First-principles data

HSE06@PBE predicts that InGaN2 (P3m1) has a calculated lowest direct bandgap of 1.380 eV. Experimentally, In0.5Ga0.5N (alloy, wurtzite, P63mc) has a band gap of 1.75 eV (film, 295 K, optical absorption).
DFT (PBE) predicts that the 3R-InCuO₂ (101̄0) surface (5.8 Å thick) has an average nearest-neighbor distance ⟨d_NN⟩ of 1.890 Å, a vertical distance between the film's topmost and bottommost nuclei of 5.685 Å and a separation of the closest pair of atoms of 1.761 Å.
DFT (PBE) gives the (11-20) surface of CoAg (P-6m2) (4.0 Å film) (remark: doubtful: it includes the strain energy of another functional's geometry) a surface energy per unit area of 1.32 J/m^2.
DFT (PBEsol) predicts that a neutral vacant Zn site in trigonal MgCd₂ZnS₄ (P3m1) (32-atom cell, μ_i = μ_i(pure element)) has a ΔE_f of 4.04 eV.
DFT (PBE) predicts that a (110)-oriented film of titanium nitride (roughly 8 Å in thickness, outermost Ti sites occupied by Ta) has a work function of 4.06 eV.
r2SCAN+rVV10 predicts that the orthorhombic SnSi₅ (010) surface (Imm2) (H-terminated 17.8 Å slab) has a VBM depth below vacuum of 4.38 eV.
DFT (PBE) predicts that trigonal copper aluminum ditelluride (P3m1) (remark: doubtful) has a Voigt–Reuss–Hill shear modulus of 16.67 GPa, an E_VRH of 44.37 GPa, a single-crystal elastic constant C11 of 62.78 GPa, a single-crystal elastic constant C12 of 36.18 GPa, a single-crystal elastic constant C13 of 24.87 GPa and a single-crystal elastic constant C33 of 99.29 GPa.
DFT (PBEsol) predicts that a (110)-oriented film of cadmium oxide (roughly 8 Å in thickness, outermost Cd sites occupied by Hg) has an average nearest-neighbor distance ⟨d_NN⟩ of 2.301 Å, a vertical distance between the top and bottom atoms of 6.732 Å and a separation between a replacement atom and the closest atom in the rest of the thin film of 2.360 Å.
DFT (PBEsol) predicts that tetragonal LiAgCl₂ (P4/mmm) (remark: doubtful) has a static dielectric constant ε_0 of 36.4.
DFT-LDA predicts that monoclinic Sb₂S₂Te (Cm) has a volume of 25.7 A^3/atom.
DFT (PBE) predicts that substitutional Pd on the Pt site in monoclinic CoPtNiAl₃ (C2/m) (site fraction 1/4) has a lattice parameter a of 8.276 Å, a unit cell dimension b of 6.053 Å, a lattice parameter c of 6.541 Å, a ⟨d⟩ from the doped site to its 14 NNs of 2.749 Å and a ΔV/V (per-atom volumes) of -0.143 %.
DFT (PBEsol) gives rhombohedral Li₄Cu₂AgAl (R3̄m) a volume of 13.7 A^3/atom.
AM05 predicts that the trigonal Cd₂Hg₂SeTe₃ (112̄0) surface (P3m1) (11.3 Å thick) has an electron affinity (EA) of 4.12 eV.
DFT-LDA predicts that trigonal NbSiC₂ (P3m1) has a lattice parameter a of 3.180 Å and a lattice parameter c of 10.90 Å.
DFT (PBE) predicts that monoclinic SnGe₅N₈ (Pm) (remark: doubtful: it includes the strain energy of another functional's geometry) has a formation energy per atom of 0.08 eV/atom.
DFT (PBEsol) predicts that neutral antisite In on the P sublattice in trigonal InAl₂As₂P (P3m1) (54-site supercell) (remark: doubtful) has a total magnetic moment per cell of 0.500 Bohr magnetons and a maximum local spin moment of 0.032 Bohr magnetons.
rVV10 predicts that rhombohedral Ti₄PdPt₃Sn₃Si (R3m) has a m_e* of 1.46 m_0.
PBE+D3 gives the (0001) face of quartz (silica) (P3₁21) (7.4 Å thick) a calculated lowest direct bandgap of 3.693 eV. In experiments on bulk SiO2 (P42/mnm), the optical gap is 8.75 eV (single crystal, 290 K, optical absorption threshold).
DFT-LDA gives substitutional F on the S site in a sheet of SnSSe (25% F-doped) (remark: doubtful) a work function of 5.38 eV.
PET-OMat-S (machine-learned potential) gives the tetragonal BaZn₂P₂ (100) surface (I4/mmm) (7.9 Å thick) a surface energy per unit area of 0.67 J/m^2.
MACE-MPA-0 (machine-learned potential) predicts that trigonal ScYAlN₃ (P3m1) has a formation energy per atom of -1.50 eV/atom.
DFT (PBE) gives a neutral vacant As site (site 1 of 4) in orthorhombic GaAl₅As₆ (Pmm2) (24-site supercell) (remark: doubtful: the moment doesn't fit the electron count, so bands are partly filled on this k-mesh) a total magnetic moment per cell of 0.888 Bohr magnetons and a maximum local spin moment of 0.077 Bohr magnetons.
HSE06@PBE gives a sheet of As4S3Se3 (Cm) (2 layers) a calculated lowest direct bandgap of 1.399 eV.
EAM (force field) gives orthorhombic Ta₃WMo₂ (Amm2) a transverse sound velocity v_t of the polycrystalline aggregate of 2.503 km s⁻¹ and a Debye temperature Θ_D from the average sound velocity of 326.4 K.